Calculated properties

In the lab, CuGaO2 (R-3m) shows a volume of 11.32 Å³/atom (diffraction). r²SCAN+rVV10 predicts that delafossite copper gallium oxide (R-3m) has a mean atomic volume of 10.8 Å3/atom.
MACE-MPA-0 (machine-learned potential) predicts that LuSbS (I4/mmm) has a mean atomic volume of 23.3 Å3/atom.
DFT-PBEsol gives Pb2SnGeP4 (I-4) a mean atomic volume of 24.5 Å3/atom.
DFT (LDA) predicts that MoNb4N5 (P-6m2) has a mean atomic volume of 10.3 Å3/atom.
r²SCAN+rVV10 gives Sc2GeSb2Te7 (P-3m1) ((0001) plane strained biaxially by -1%) a mean atomic volume of 30.4 Å3/atom.
SevenNet-0 (machine-learned potential) predicts that LaLuCu2O2Se2 (P4mm) has a mean atomic volume of 17.1 Å3/atom.
PET-MAD-S 1.6 (machine-learned potential) predicts that CdZnTe2 (Pmn21) has a mean atomic volume of 31.7 Å3/atom.
DFT-HSE06 gives TiAg3 (P63/mmc) (+1% biaxial strain in the (0001) plane) (remark: doubtful) a mean atomic volume of 18.0 Å3/atom.
DFT-PBEsol predicts that K6Ag2IBr3 (C2) has a mean atomic volume of 38.1 Å3/atom.
DFT (LDA) gives HgZn4Te5 (R3m) (P = 2 GPa) a mean atomic volume of 28.2 Å3/atom.
OFR2 gives YPd (Cmcm) (ε_[010] = +1.2%, uniaxial) a mean atomic volume of 21.8 Å3/atom.
DFT-PBEsol gives BaTaNO2 (P4mm) a mean atomic volume of 13.9 Å3/atom.